DFT results

trigonal Hf<sub>2</sub>CrN<sub>3</sub> (#164) / DFT-PBE / volume: 10.7 Å³ per atom
HfW3Si3Ge (Pm) / DFT-PBE / volume: 15.4 Å³ per atom
tetragonal HfTa<sub>2</sub>Nb<sub>2</sub>N<sub>5</sub> (#107), -0.8% equibiaxial strain in (001) / DFT-PBEsol / volume: 10.6 Å³ per atom
α-Ga2O3 (R-3c), +1.5% biaxial strain in the (0001) plane / PET-MAD-S 1.6 (machine-learned potential) / volume: 9.9 Å³ per atom [experiment: unstrained Ga2O3 (C2/m): volume = 10.44 Å³/atom (273 K, diffraction)]
rock-salt AgBr, starting from the P21/m structure / r2SCAN+D3(BJ)+SOC / volume: 23.6 Å³ per atom [experiment: volume = 24.04 Å³/atom (diffraction)]
Ga7AlN8 (Cm), -0.5% uniaxial strain along [010] / MACE-MPA-0+D3(BJ) (machine-learned potential) / volume: 11.3 Å³ per atom
SnCdO2 (P4mm) / vdW-DF-cx / volume: 18.8 Å³ per atom
Cu3AsS4 (Pmn21), +1.6% biaxial strain in the (001) plane / PBEsol+D3(BJ) / volume: 17.8 Å³ per atom [experiment: unstrained Cu3AsS4 (Pmn21): volume = 18.27 Å³/atom (diffraction)]
rock-salt YAs (#225) / DFT-PBE / volume: 24.7 Å³ per atom [experiment: volume = 24.21 Å³/atom (diffraction)]
monoclinic HfZr<sub>2</sub>N<sub>3</sub> (#8) / PET-OMAD-S (machine-learned potential) / volume: 11.6 Å³ per atom
orthorhombic Pb<sub>2</sub>C (#44), external pressure of 4 GPa / DFT (LDA) / volume: 21.2 Å³ per atom
CdZnF4 (Cmmm), -3% uniaxial strain along [100] / DFT-PBEsol / volume: 13.3 Å³ per atom
α-Ti (P63/mmc), +1% uniaxial strain along [1-100] / DFT-r2SCAN / volume: 17.4 Å³ per atom [experiment: unstrained Ti (P63/mmc): volume = 17.66 Å³/atom (diffraction)]
ZrTiN2 (C2/m), C2/m order / DFT (LDA) / volume: 10.4 Å³ per atom
monoclinic GeSi<sub>4</sub> (#8), +0.5% equibiaxial strain in (100) / Tersoff (force field) / volume: 20.7 Å³ per atom
rhombohedral NaInSe<sub>2</sub> (#166) / MACE-MPA-0 (machine-learned potential) / volume: 24.7 Å³ per atom [experiment: volume = 23.79 Å³/atom (diffraction)]